Relaxed structures from a DFT study of Fe on Bi's site in Bi2Te3 (R-3m)

They can include metastable forms and reference structures, such as a clean host or a free molecule. Learned potentials proposed many of the starting structures, and made any amorphous part.

A periodic cell (Bi37FeTe57, charge -2, atomic moments summing to 2.9 μB), relaxed in r2SCAN+rVV10:
95
Lattice="-4.3949 10.1496 -10.4599 -15.3822 3.8061 0 -4.3949 12.687 10.4599" pbc="T T T"
Bi -17.583 12.69 -8.43
Bi -13.183 12.704 -8.411
Bi -8.787 12.7 -8.432
Te -4.401 7.61 -6.708
Te -15.385 11.421 -6.698
Te -10.987 11.425 -6.706
Te -6.601 11.425 -6.707
Te -17.581 15.231 -6.699
Te -13.177 15.244 -6.691
Te -8.786 15.248 -6.692
Te -10.984 6.349 -3.756
Te -13.186 10.152 -3.766
Te -8.796 17.763 -3.78
Te -6.585 6.354 -3.73
Te -17.598 10.156 -3.734
Te -8.785 10.158 -3.735
Te -4.4 10.151 -3.744
Te -10.956 13.928 -3.741
Te -6.599 13.944 -3.742
Te -15.394 13.958 -3.74
Te -13.209 17.748 -3.749
Te -17.591 17.755 -3.747
Bi -13.198 5.078 -2.051
Bi -15.391 8.883 -2.051
Bi -11.014 16.456 -2.052
Bi -6.617 16.492 -2.063
Bi -17.591 20.305 -2.062
Bi -13.207 20.264 -2.068
Bi -8.817 20.299 -2.077
Bi -8.785 5.09 -2.026
Bi -10.983 8.89 -2.035
Bi -6.581 8.897 -1.995
Bi -17.586 12.7 -1.997
Bi -13.162 12.687 -2.037
Bi -15.457 16.449 -1.974
Bi -19.782 16.48 -1.999
Bi -4.398 5.187 -1.928
Bi -8.715 12.642 -1.942
Te -15.382 3.812 0
Te -10.994 3.81 0.006
Te -6.605 3.808 0.002
Te -2.193 3.804 -0.004
Te -13.188 7.613 0.003
Te -8.801 7.618 0
Te -15.379 11.411 -0.01
Te -10.994 11.417 -0.005
Te -6.504 11.368 0.049
Te -17.646 15.19 0.016
Te -13.173 15.227 -0.016
Te -8.794 15.236 -0.011
Te -19.783 19.044 -0.007
Te -10.984 19.037 -0.006
Te -15.379 19.05 -0.019
Te -21.976 22.844 -0.001
Te -17.585 22.847 0.003
Te -13.185 22.852 0.003
Te -4.402 7.747 0.066
Bi -15.38 6.356 2.039
Bi -10.976 6.357 2.05
Bi -13.181 10.154 2.044
Bi -15.441 13.945 2.048
Bi -10.983 13.953 2.026
Bi -17.627 17.721 2.042
Bi -13.2 17.757 2.013
Bi -8.782 17.752 2.029
Bi -19.781 21.571 2.032
Bi -15.395 21.564 2.028
Bi -10.989 21.566 2.022
Bi -6.571 6.406 2.084
Bi -17.594 10.214 2.062
Bi -8.739 10.152 2.081
Bi -6.55 13.916 2.057
Fe -4.423 10.112 2.353
Te -6.441 8.981 3.62
Te -17.746 12.794 3.596
Te -19.772 16.299 3.582
Te -13.195 12.698 3.743
Te -15.398 16.488 3.746
Te -10.995 16.496 3.743
Te -17.589 20.286 3.746
Te -13.189 20.293 3.745
Te -15.391 8.902 3.759
Te -10.978 8.894 3.764
Te -8.782 12.693 3.767
Te -6.587 16.48 3.752
Te -15.399 11.43 6.679
Te -10.992 11.429 6.695
Te -6.595 11.429 6.683
Te -17.58 15.231 6.687
Te -13.187 15.236 6.701
Te -8.796 15.287 6.736
Te -19.778 19.027 6.684
Bi -15.391 13.957 8.408
Bi -10.977 13.994 8.425
Bi -6.616 13.984 8.408

A periodic cell (Bi37FeTe57, atomic moments summing to 4.4 μB), relaxed in r2SCAN+rVV10:
95
Lattice="-4.3949 10.1496 -10.4599 -15.3822 3.8061 0 -4.3949 12.687 10.4599" pbc="T T T"
Bi -17.59 12.689 -8.418
Bi -13.196 12.696 -8.414
Bi -8.799 12.685 -8.422
Te -4.399 7.61 -6.702
Te -15.385 11.416 -6.701
Te -10.993 11.416 -6.707
Te -6.599 11.423 -6.7
Te -17.58 15.231 -6.699
Te -13.163 15.248 -6.704
Te -8.79 15.234 -6.704
Te -10.98 6.341 -3.766
Te -6.583 6.351 -3.751
Te -17.573 10.149 -3.764
Te -13.171 10.144 -3.765
Te -4.388 10.15 -3.777
Te -8.779 10.152 -3.754
Te -15.357 13.951 -3.761
Te -6.586 13.955 -3.754
Te -17.573 17.759 -3.76
Te -8.794 17.768 -3.764
Te -10.938 13.935 -3.727
Te -13.184 17.746 -3.747
Bi -13.179 5.072 -2.054
Bi -15.366 8.868 -2.057
Bi -17.56 12.69 -2.064
Bi -17.579 20.317 -2.051
Bi -13.174 20.305 -2.055
Bi -8.785 5.08 -2.037
Bi -4.385 5.126 -2.005
Bi -10.978 8.877 -2.037
Bi -6.581 8.891 -2.046
Bi -13.165 12.669 -2.016
Bi -8.762 12.68 -2.022
Bi -19.769 16.495 -2.05
Bi -15.395 16.48 -2.034
Bi -10.973 16.502 -2.025
Bi -6.594 16.508 -2.041
Bi -8.782 20.308 -2.049
Te -0.001 0.006 0.005
Te -10.986 3.809 0.002
Te -6.588 3.817 -0.002
Te -2.196 3.811 -0.003
Te -13.183 7.609 -0.003
Te -8.784 7.614 -0.004
Te -15.373 11.402 -0.02
Te -10.972 11.411 0.005
Te -13.189 15.216 0.001
Te -8.79 15.211 0.014
Te -19.781 19.034 -0.014
Te -15.392 19.027 -0.009
Te -10.988 19.028 0.004
Te -21.979 22.839 0
Te -17.583 22.839 -0.002
Te -13.188 22.835 0.002
Te -4.388 7.792 0.083
Te -6.412 11.314 0.113
Te -17.703 15.144 0.062
Fe -4.418 10.165 1.858
Bi -10.986 6.349 2.046
Bi -15.392 6.354 2.048
Bi -6.569 6.379 2.03
Bi -17.618 10.178 2.024
Bi -6.586 13.911 2.027
Bi -15.432 13.957 2.019
Bi -17.596 17.721 2.004
Bi -8.79 17.746 2.048
Bi -13.193 17.757 2.041
Bi -19.784 21.555 2.041
Bi -15.4 21.555 2.04
Bi -10.996 21.567 2.043
Bi -13.192 10.149 2.054
Bi -8.752 10.148 2.051
Bi -11.008 13.943 2.056
Te -6.359 9.014 3.528
Te -17.846 12.834 3.488
Te -19.776 16.198 3.495
Te -15.399 16.484 3.745
Te -17.594 20.264 3.746
Te -15.406 8.908 3.756
Te -10.97 8.886 3.763
Te -13.227 12.688 3.761
Te -8.787 12.685 3.765
Te -10.997 16.491 3.764
Te -6.586 16.463 3.754
Te -13.194 20.298 3.76
Te -15.401 11.431 6.688
Te -10.98 11.43 6.695
Te -6.588 11.419 6.687
Te -17.584 15.218 6.686
Te -13.18 15.226 6.701
Te -8.787 15.273 6.73
Te -19.772 19.001 6.679
Bi -15.381 13.964 8.413
Bi -10.979 13.972 8.427
Bi -6.585 13.962 8.413

A periodic cell (Bi37FeTe57, charge -1, atomic moments summing to 3.7 μB), relaxed in r2SCAN+rVV10 with forces of up to 0.13 eV/Å left:
95
Lattice="-4.3949 10.1496 -10.4599 -15.3822 3.8061 0 -4.3949 12.687 10.4599" pbc="T T T"
Bi -17.593 12.674 -8.436
Bi -13.199 12.684 -8.434
Bi -8.802 12.676 -8.438
Te -4.399 7.594 -6.744
Te -15.384 11.402 -6.741
Te -10.994 11.409 -6.74
Te -6.597 11.407 -6.737
Te -17.58 15.217 -6.739
Te -13.173 15.216 -6.744
Te -8.79 15.218 -6.736
Te -13.191 17.765 -3.77
Te -10.986 6.359 -3.724
Te -6.583 6.366 -3.705
Te -17.585 10.154 -3.718
Te -13.177 10.16 -3.728
Te -8.783 10.164 -3.721
Te -4.391 10.154 -3.735
Te -15.382 13.962 -3.723
Te -10.961 13.956 -3.716
Te -6.602 13.965 -3.728
Te -17.583 17.768 -3.725
Te -8.792 17.78 -3.733
Bi -13.177 20.276 -2.054
Bi -13.176 5.084 -2.027
Bi -8.777 5.086 -2.024
Bi -4.382 5.126 -1.985
Bi -15.361 8.886 -2.029
Bi -10.967 8.899 -2.023
Bi -6.573 8.915 -2.008
Bi -17.553 12.697 -2.029
Bi -13.145 12.703 -2.026
Bi -8.722 12.662 -1.969
Bi -19.774 16.495 -2.031
Bi -15.425 16.467 -1.978
Bi -11.001 16.495 -2.045
Bi -6.599 16.5 -2.033
Bi -17.58 20.31 -2.039
Bi -8.797 20.312 -2.036
Te -0.007 0.005 0.004
Te -10.99 3.807 -0.001
Te -6.596 3.815 0.003
Te -2.197 3.825 0.011
Te -13.186 7.612 -0.002
Te -8.787 7.612 -0.004
Te -15.381 11.408 -0.013
Te -10.982 11.415 -0.001
Te -6.53 11.371 0.018
Te -17.629 15.19 -0.003
Te -13.18 15.22 -0.005
Te -8.801 15.221 -0.005
Te -19.783 19.03 -0.016
Te -15.39 19.038 -0.007
Te -10.989 19.027 0.004
Te -21.986 22.837 -0.005
Te -17.585 22.832 -0.003
Te -13.194 22.83 0.003
Te -4.406 7.87 0.15
Bi -10.985 6.338 2.031
Bi -15.394 6.35 2.031
Bi -6.58 6.376 2.038
Bi -13.188 10.146 2.028
Bi -8.755 10.128 2.037
Bi -17.61 10.203 2.037
Bi -15.458 13.923 2.026
Bi -11.014 13.933 2.025
Bi -6.587 13.869 2.008
Bi -17.633 17.682 2.001
Bi -13.221 17.736 2.013
Bi -8.801 17.726 2.024
Bi -19.801 21.537 2.026
Bi -15.416 21.542 2.032
Bi -11.011 21.547 2.02
Fe -4.438 9.962 2.078
Te -19.789 16.141 3.469
Te -6.459 8.951 3.603
Te -17.755 12.789 3.574
Te -15.394 8.897 3.715
Te -10.975 8.878 3.715
Te -13.208 12.676 3.721
Te -8.786 12.67 3.729
Te -6.586 16.434 3.713
Te -15.406 16.464 3.714
Te -11.004 16.478 3.718
Te -17.606 20.251 3.711
Te -13.196 20.275 3.723
Te -15.398 11.434 6.732
Te -10.983 11.44 6.73
Te -6.597 11.46 6.726
Te -17.589 15.238 6.734
Te -13.188 15.232 6.738
Te -19.782 19.024 6.732
Te -8.795 15.308 6.783
Bi -15.387 13.966 8.429
Bi -10.988 13.965 8.454
Bi -6.584 13.979 8.457

A periodic cell (Bi37FeTe57, charge -1, atomic moments summing to 3.7 μB), relaxed in r2SCAN+rVV10 with forces of up to 0.15 eV/Å left:
95
Lattice="-4.3949 10.1496 -10.4599 -15.3822 3.8061 0 -4.3949 12.687 10.4599" pbc="T T T"
Bi -17.594 12.68 -8.44
Bi -13.195 12.693 -8.434
Bi -8.8 12.688 -8.441
Te -13.165 15.235 -6.752
Te -4.397 7.597 -6.745
Te -15.382 11.412 -6.743
Te -10.989 11.416 -6.742
Te -6.595 11.414 -6.743
Te -17.573 15.224 -6.745
Te -8.784 15.232 -6.738
Te -10.987 6.36 -3.725
Te -6.581 6.362 -3.711
Te -17.586 10.163 -3.716
Te -13.185 10.169 -3.73
Te -8.782 10.166 -3.72
Te -4.388 10.167 -3.738
Te -15.387 13.976 -3.718
Te -10.956 13.958 -3.709
Te -6.596 13.971 -3.726
Te -17.576 17.774 -3.713
Te -13.206 17.764 -3.748
Te -8.789 17.786 -3.733
Bi -13.18 5.087 -2.031
Bi -8.774 5.093 -2.025
Bi -4.38 5.157 -1.962
Bi -15.365 8.891 -2.031
Bi -10.971 8.901 -2.029
Bi -6.567 8.912 -2.021
Bi -17.558 12.703 -2.029
Bi -13.149 12.708 -2.026
Bi -8.718 12.668 -1.973
Bi -19.772 16.505 -2.027
Bi -15.424 16.476 -1.968
Bi -10.989 16.498 -2.04
Bi -6.596 16.507 -2.03
Bi -17.575 20.318 -2.028
Bi -13.18 20.286 -2.037
Bi -8.798 20.316 -2.033
Te -0.006 0.012 0.004
Te -10.988 3.811 -0.003
Te -6.595 3.821 0.002
Te -2.195 3.821 0.005
Te -13.184 7.616 -0.007
Te -8.785 7.623 -0.011
Te -15.379 11.419 -0.016
Te -10.981 11.421 -0.009
Te -6.512 11.37 0.021
Te -17.672 15.171 0.042
Te -13.174 15.224 -0.002
Te -8.795 15.223 -0.006
Te -19.782 19.036 -0.009
Te -15.392 19.042 0.006
Te -10.987 19.031 0.006
Te -21.984 22.841 -0.003
Te -17.583 22.84 0.003
Te -13.194 22.836 0.007
Te -4.398 7.823 0.105
Bi -10.982 6.345 2.022
Bi -15.391 6.354 2.029
Bi -6.569 6.391 2.027
Fe -4.39 10.036 1.994
Bi -13.186 10.149 2.021
Bi -8.74 10.141 2.031
Bi -17.602 10.197 2.029
Bi -15.444 13.933 2.034
Bi -11.003 13.937 2.025
Bi -6.576 13.879 2.018
Bi -17.638 17.693 2.022
Bi -13.216 17.742 2.018
Bi -8.796 17.729 2.024
Bi -19.797 21.546 2.028
Bi -15.414 21.548 2.035
Bi -11.007 21.552 2.019
Te -17.775 12.79 3.531
Te -19.791 16.182 3.487
Te -6.409 8.982 3.572
Te -15.387 8.901 3.714
Te -10.968 8.885 3.705
Te -13.197 12.677 3.721
Te -8.782 12.675 3.728
Te -6.585 16.445 3.716
Te -15.399 16.472 3.722
Te -10.998 16.479 3.718
Te -17.602 20.266 3.72
Te -13.192 20.279 3.724
Te -15.393 11.437 6.737
Te -10.983 11.442 6.739
Te -6.605 11.457 6.737
Te -17.59 15.236 6.734
Te -13.185 15.235 6.742
Te -19.786 19.029 6.729
Te -8.795 15.314 6.786
Bi -15.384 13.969 8.432
Bi -10.977 13.977 8.451
Bi -6.593 13.988 8.451

A periodic cell (Bi19FeTe30, charge +1, atomic moments summing to 3.7 μB), relaxed in r2SCAN+rVV10 with forces of up to 0.16 eV/Å left:
50
Lattice="-10.9873 3.8061 0 -2.1975 6.3435 -10.4599 -2.1975 -8.8809 -10.4599" pbc="T T T"
Bi -8.756 -0.044 -18.882
Bi -13.155 0.023 -18.835
Te -10.953 -1.268 -17.111
Te -6.566 -1.288 -17.1
Te -13.184 2.551 -17.116
Te -8.722 -2.481 -14.259
Te -4.318 -2.46 -14.265
Te -6.545 1.353 -14.26
Te -13.126 -2.491 -14.226
Te -10.901 1.325 -14.229
Te -13.169 5.163 -14.234
Bi -8.783 0.055 -12.564
Bi -10.938 -3.782 -12.482
Bi -6.543 -3.775 -12.532
Bi -13.127 0.041 -12.517
Bi -4.341 0.054 -12.492
Bi -6.589 3.851 -12.522
Bi -13.145 7.661 -12.456
Bi -10.979 3.886 -12.45
Te -8.738 -5.058 -10.451
Te -10.935 -1.25 -10.459
Te -13.109 2.614 -10.515
Te -13.164 -5.022 -10.429
Te -8.74 2.565 -10.434
Te -4.385 2.561 -10.439
Te -10.939 6.378 -10.436
Te -6.562 6.365 -10.424
Te -4.366 -4.752 -10.251
Te -6.275 -1.437 -10.204
Bi -2.181 1.23 -8.456
Bi -11.006 1.323 -8.464
Bi -2.202 -6.318 -8.429
Fe -4.657 -2.69 -8.439
Bi -8.774 -2.525 -8.394
Bi -6.591 1.223 -8.373
Bi -8.743 5.067 -8.355
Bi -4.358 5.05 -8.349
Te -2.575 -3.573 -7.012
Te -4.385 -0.441 -6.955
Te -6.45 -3.762 -6.816
Te -8.843 -0.018 -6.652
Te -10.987 3.783 -6.662
Te -6.564 3.744 -6.608
Te -2.176 3.748 -6.645
Te -6.521 -1.18 -3.823
Te -2.147 -1.182 -3.773
Te -8.745 2.589 -3.774
Te -4.316 2.587 -3.821
Bi -6.541 1.303 -2.059
Bi -2.157 1.28 -2.064

A periodic cell (Bi19FeTe30, charge -2, atomic moments summing to 2.9 μB), relaxed in r2SCAN+rVV10 with forces of up to 0.14 eV/Å left:
50
Lattice="-10.9873 3.8061 0 -2.1975 6.3435 -10.4599 -2.1975 -8.8809 -10.4599" pbc="T T T"
Bi -13.177 -0.011 -18.866
Bi -8.734 0.047 -18.883
Te -13.172 2.512 -17.155
Te -10.975 -1.283 -17.143
Te -6.588 -1.287 -17.13
Te -13.164 -2.482 -14.255
Te -4.362 -2.483 -14.27
Te -6.556 1.32 -14.268
Te -8.747 -2.475 -14.245
Te -10.954 1.311 -14.22
Te -13.16 5.118 -14.223
Te -8.82 5.079 -14.227
Bi -10.963 -3.78 -12.521
Bi -6.545 -3.789 -12.49
Bi -13.139 0.029 -12.509
Bi -8.706 0.006 -12.464
Bi -4.385 0.012 -12.511
Bi -6.607 3.841 -12.514
Bi -13.211 7.648 -12.521
Bi -11.042 3.767 -12.418
Te -8.779 -5.073 -10.481
Te -10.973 -1.258 -10.492
Te -6.531 -1.294 -10.472
Te -4.393 2.541 -10.459
Te -8.791 2.556 -10.458
Te -6.595 6.339 -10.465
Te -10.982 6.361 -10.456
Te -4.393 -4.942 -10.411
Te -2.302 -1.306 -10.376
Bi -2.167 -6.31 -8.398
Bi -8.697 -2.556 -8.411
Bi -11.038 1.242 -8.4
Bi -6.564 1.206 -8.369
Bi -2.237 1.207 -8.388
Bi -8.797 5.06 -8.405
Bi -4.38 5.064 -8.413
Fe -4.28 -2.584 -8.093
Te -6.403 -3.748 -6.866
Te -2.304 -3.801 -6.771
Te -4.408 -0.258 -6.818
Te -8.804 -0.056 -6.66
Te -6.595 3.757 -6.664
Te -2.214 3.766 -6.665
Te -11.019 3.748 -6.65
Te -2.201 -1.187 -3.786
Te -8.767 2.582 -3.809
Te -4.348 2.561 -3.805
Bi -6.596 1.261 -2.063
Bi -2.177 1.372 -1.995
Te -10.974 3.805 -0.019

A periodic cell (Bi37FeTe57, atomic moments summing to 4.4 μB), relaxed in r2SCAN+rVV10 with forces of up to 0.12 eV/Å left:
95
Lattice="-4.3949 10.1496 -10.4599 -15.3822 3.8061 0 -4.3949 12.687 10.4599" pbc="T T T"
Bi -17.6 12.675 -8.436
Bi -13.21 12.674 -8.434
Bi -8.806 12.663 -8.438
Te -4.4 7.597 -6.742
Te -15.386 11.399 -6.743
Te -10.996 11.402 -6.739
Te -6.599 11.4 -6.736
Te -17.583 15.217 -6.74
Te -13.171 15.212 -6.746
Te -8.791 15.212 -6.737
Te -13.172 17.763 -3.778
Te -10.979 6.36 -3.721
Te -6.584 6.36 -3.707
Te -17.576 10.145 -3.723
Te -13.167 10.151 -3.721
Te -8.776 10.167 -3.707
Te -4.392 10.153 -3.733
Te -10.932 13.936 -3.684
Te -15.37 13.959 -3.723
Te -6.593 13.967 -3.722
Te -17.573 17.763 -3.729
Te -8.777 17.783 -3.739
Bi -13.156 20.285 -2.067
Bi -13.172 5.086 -2.034
Bi -8.775 5.086 -2.017
Bi -4.379 5.123 -1.99
Bi -15.356 8.879 -2.033
Bi -10.959 8.886 -2.013
Bi -6.572 8.898 -2.018
Bi -17.552 12.684 -2.043
Bi -13.159 12.684 -2.017
Bi -8.732 12.681 -1.98
Bi -19.762 16.507 -2.044
Bi -15.421 16.47 -1.982
Bi -10.975 16.519 -2.045
Bi -6.581 16.511 -2.028
Bi -17.575 20.317 -2.041
Bi -8.775 20.321 -2.04
Te -0.005 0.012 0.002
Te -10.989 3.808 0.003
Te -6.592 3.818 0.01
Te -2.199 3.825 0.011
Te -13.183 7.607 0.001
Te -8.783 7.615 0.007
Te -15.38 11.404 -0.017
Te -10.97 11.416 0.013
Te -17.632 15.188 -0.001
Te -13.178 15.214 0.002
Te -8.788 15.215 0.007
Te -19.779 19.034 -0.019
Te -15.388 19.041 -0.013
Te -10.987 19.029 -0.002
Te -21.986 22.84 -0.006
Te -17.583 22.833 -0.006
Te -13.191 22.831 0
Te -4.404 7.855 0.133
Te -6.423 11.311 0.11
Fe -4.523 10.055 1.95
Bi -15.406 6.347 2.037
Bi -11 6.335 2.029
Bi -6.588 6.343 2.024
Bi -13.213 10.144 2.034
Bi -8.785 10.145 2.026
Bi -17.639 10.178 2.009
Bi -11.014 13.943 2.044
Bi -6.599 13.896 2.006
Bi -15.433 13.954 1.992
Bi -17.608 17.717 1.987
Bi -13.21 17.75 2.019
Bi -8.803 17.737 2.028
Bi -19.805 21.539 2.026
Bi -15.415 21.548 2.034
Bi -11.011 21.55 2.02
Te -19.78 16.16 3.435
Te -17.864 12.844 3.453
Te -6.409 8.975 3.576
Te -15.415 8.903 3.713
Te -10.986 8.881 3.714
Te -13.223 12.677 3.721
Te -8.785 12.682 3.73
Te -6.591 16.448 3.716
Te -15.398 16.474 3.706
Te -11.001 16.491 3.725
Te -17.603 20.257 3.713
Te -13.195 20.279 3.722
Te -15.396 11.442 6.728
Te -10.979 11.439 6.728
Te -6.584 11.465 6.719
Te -17.582 15.237 6.726
Te -13.18 15.238 6.746
Te -19.778 19.022 6.721
Te -8.795 15.309 6.783
Bi -15.377 13.972 8.431
Bi -6.574 13.98 8.447
Bi -10.98 13.957 8.451

A periodic cell (Bi19FeTe30, atomic moments summing to 4.4 μB), relaxed in r2SCAN+rVV10 with forces of up to 0.11 eV/Å left:
50
Lattice="-10.9873 3.8061 0 -2.1975 6.3435 -10.4599 -2.1975 -8.8809 -10.4599" pbc="T T T"
Bi -13.169 -0.01 -18.857
Bi -8.738 0.012 -18.902
Te -10.964 -1.267 -17.127
Te -6.592 -1.301 -17.13
Te -13.167 2.519 -17.149
Te -13.161 -2.506 -14.259
Te -8.753 -2.495 -14.264
Te -4.349 -2.487 -14.294
Te -6.569 1.321 -14.252
Te -13.175 5.121 -14.258
Te -10.925 1.299 -14.235
Te -8.807 5.069 -14.225
Bi -10.963 -3.8 -12.51
Bi -6.566 -3.792 -12.541
Bi -13.151 0.004 -12.546
Bi -8.744 -0.005 -12.488
Bi -4.403 0.017 -12.521
Bi -11.005 3.816 -12.497
Bi -6.596 3.822 -12.476
Bi -13.177 7.619 -12.5
Te -13.182 -5.07 -10.457
Te -8.772 -5.083 -10.487
Te -10.978 -1.272 -10.482
Te -4.389 2.528 -10.45
Te -4.384 -4.878 -10.364
Te -6.472 -1.347 -10.436
Te -8.792 2.547 -10.442
Te -10.988 6.335 -10.44
Te -6.587 6.336 -10.445
Te -2.378 -1.361 -10.302
Bi -2.193 -6.362 -8.45
Fe -4.285 -2.593 -8.52
Bi -8.73 -2.539 -8.448
Bi -6.595 1.202 -8.418
Bi -2.222 1.213 -8.384
Bi -11.024 1.272 -8.418
Bi -4.384 5.041 -8.384
Bi -8.774 5.064 -8.376
Te -6.33 -3.693 -6.953
Te -2.424 -3.72 -6.898
Te -4.419 -0.34 -6.893
Te -8.821 -0.057 -6.672
Te -6.592 3.727 -6.651
Te -11.003 3.758 -6.639
Te -2.203 3.757 -6.648
Te -2.192 -1.214 -3.783
Te -4.368 2.532 -3.823
Te -8.761 2.559 -3.791
Bi -2.188 1.294 -2.058
Bi -6.584 1.274 -2.032

A periodic cell (Bi37FeTe57, atomic moments summing to 4.4 μB), relaxed in r2SCAN+rVV10 with forces of up to 0.11 eV/Å left:
95
Lattice="-4.3949 10.1496 -10.4599 -15.3822 3.8061 0 -4.3949 12.687 10.4599" pbc="T T T"
Bi -17.601 12.685 -8.434
Bi -13.206 12.692 -8.435
Bi -8.809 12.68 -8.434
Te -4.4 7.603 -6.738
Te -15.387 11.415 -6.742
Te -10.997 11.414 -6.739
Te -6.6 11.412 -6.736
Te -17.583 15.225 -6.738
Te -13.168 15.232 -6.75
Te -8.787 15.223 -6.74
Te -10.984 6.361 -3.726
Te -6.583 6.358 -3.72
Te -17.58 10.157 -3.726
Te -13.173 10.161 -3.725
Te -8.78 10.169 -3.717
Te -4.391 10.168 -3.738
Te -15.374 13.969 -3.723
Te -10.946 13.951 -3.691
Te -6.592 13.971 -3.718
Te -17.577 17.78 -3.714
Te -13.194 17.762 -3.748
Te -8.788 17.778 -3.727
Bi -13.174 5.084 -2.04
Bi -8.774 5.091 -2.024
Bi -4.38 5.126 -1.996
Bi -15.358 8.885 -2.035
Bi -10.964 8.891 -2.02
Bi -6.573 8.9 -2.036
Bi -17.556 12.689 -2.044
Bi -13.156 12.692 -2.017
Bi -8.73 12.675 -1.981
Bi -19.77 16.513 -2.037
Bi -15.4 16.489 -2.004
Bi -10.969 16.504 -2.023
Bi -6.582 16.515 -2.019
Bi -17.575 20.328 -2.024
Bi -13.173 20.305 -2.028
Bi -8.781 20.318 -2.032
Te -0.007 0.011 0.002
Te -10.99 3.812 -0.002
Te -6.591 3.821 -0.002
Te -2.199 3.823 0.004
Te -13.186 7.61 -0.008
Te -8.784 7.618 -0.004
Te -15.382 11.41 -0.019
Te -10.974 11.42 0.002
Te -13.185 15.218 0.011
Te -8.793 15.216 0.008
Te -19.784 19.039 -0.005
Te -15.395 19.041 0.005
Te -10.99 19.033 0.009
Te -21.985 22.842 0
Te -17.585 22.844 0.003
Te -13.194 22.837 0.006
Te -4.402 7.825 0.102
Te -6.462 11.334 0.069
Te -17.721 15.14 0.083
Fe -4.363 10.119 1.864
Bi -15.404 6.347 2.033
Bi -10.995 6.342 2.026
Bi -6.579 6.368 2.023
Bi -13.203 10.141 2.025
Bi -8.763 10.145 2.024
Bi -17.627 10.172 1.995
Bi -11.012 13.94 2.042
Bi -6.597 13.897 2.006
Bi -15.423 13.951 2.007
Bi -17.615 17.722 2.013
Bi -8.805 17.743 2.034
Bi -13.21 17.753 2.027
Bi -19.804 21.55 2.033
Bi -15.415 21.555 2.038
Bi -11.01 21.556 2.027
Te -6.356 9.006 3.515
Te -17.835 12.827 3.473
Te -19.787 16.174 3.457
Te -15.409 8.903 3.705
Te -10.976 8.883 3.707
Te -13.214 12.671 3.721
Te -8.788 12.678 3.729
Te -6.593 16.449 3.715
Te -15.399 16.474 3.715
Te -11.001 16.486 3.728
Te -17.603 20.268 3.724
Te -13.196 20.285 3.726
Te -15.398 11.442 6.737
Te -10.982 11.438 6.74
Te -6.6 11.447 6.731
Te -17.589 15.23 6.726
Te -13.184 15.239 6.742
Te -19.782 19.025 6.72
Te -8.794 15.295 6.777
Bi -15.377 13.976 8.432
Bi -6.576 13.974 8.438
Bi -10.982 13.972 8.453

A periodic cell (Bi37FeTe57, atomic moments summing to 4.4 μB), relaxed in r2SCAN+rVV10:
95
Lattice="-4.3949 10.1496 -10.4599 -15.3822 3.8061 0 -4.3949 12.687 10.4599" pbc="T T T"
Bi -17.61 12.682 -8.435
Bi -13.215 12.687 -8.438
Bi -8.817 12.675 -8.437
Te -4.405 7.602 -6.737
Te -15.389 11.411 -6.744
Te -11 11.409 -6.741
Te -6.605 11.408 -6.739
Te -17.589 15.222 -6.74
Te -13.174 15.226 -6.75
Te -8.792 15.22 -6.738
Te -13.176 17.762 -3.761
Te -10.977 6.36 -3.726
Te -6.584 6.36 -3.714
Te -17.572 10.145 -3.728
Te -13.165 10.154 -3.724
Te -8.783 10.167 -3.71
Te -4.391 10.159 -3.735
Te -10.936 13.947 -3.682
Te -15.36 13.961 -3.728
Te -6.589 13.966 -3.713
Te -17.575 17.773 -3.723
Te -8.783 17.779 -3.728
Bi -17.544 12.683 -2.052
Bi -13.165 5.084 -2.043
Bi -8.771 5.087 -2.017
Bi -4.375 5.125 -1.993
Bi -15.346 8.876 -2.036
Bi -10.96 8.885 -2.011
Bi -6.572 8.897 -2.031
Bi -13.15 12.68 -2.007
Bi -8.737 12.681 -1.983
Bi -19.761 16.508 -2.038
Bi -15.389 16.486 -2.02
Bi -10.959 16.512 -2.021
Bi -6.578 16.515 -2.018
Bi -17.564 20.328 -2.029
Bi -13.154 20.311 -2.044
Bi -8.769 20.324 -2.038
Te -0.006 0.012 0
Te -10.991 3.808 0
Te -6.591 3.819 -0.002
Te -2.201 3.821 0.002
Te -13.187 7.604 -0.006
Te -8.787 7.614 0.003
Te -15.38 11.396 -0.023
Te -10.974 11.414 0.005
Te -13.181 15.213 0.003
Te -8.794 15.215 0.012
Te -19.784 19.037 -0.012
Te -15.385 19.041 -0.01
Te -10.987 19.033 0.005
Te -21.987 22.842 -0.003
Te -17.584 22.839 -0.005
Te -13.189 22.834 -0.003
Te -4.4 7.831 0.103
Te -6.435 11.315 0.095
Te -17.697 15.145 0.05
Fe -4.42 10.129 1.816
Bi -15.416 6.348 2.033
Bi -11.006 6.335 2.026
Bi -6.588 6.366 2.027
Bi -13.215 10.134 2.029
Bi -8.776 10.138 2.037
Bi -17.642 10.18 2.001
Bi -15.431 13.947 1.996
Bi -11.019 13.934 2.041
Bi -6.599 13.892 2.006
Bi -17.609 17.717 1.985
Bi -13.212 17.749 2.016
Bi -8.81 17.741 2.032
Bi -19.81 21.547 2.027
Bi -15.417 21.553 2.028
Bi -11.014 21.553 2.02
Te -17.865 12.842 3.444
Te -19.777 16.165 3.435
Te -6.372 8.997 3.527
Te -15.419 8.904 3.711
Te -10.986 8.874 3.713
Te -13.224 12.669 3.72
Te -8.789 12.677 3.732
Te -6.593 16.446 3.712
Te -15.401 16.471 3.702
Te -11.005 16.484 3.723
Te -17.602 20.259 3.704
Te -13.198 20.282 3.718
Te -15.395 11.44 6.738
Te -10.974 11.442 6.732
Te -6.585 11.457 6.717
Te -17.58 15.232 6.72
Te -13.18 15.236 6.742
Te -19.776 19.017 6.714
Te -8.793 15.298 6.774
Bi -15.37 13.975 8.432
Bi -6.569 13.981 8.435
Bi -10.973 13.973 8.455
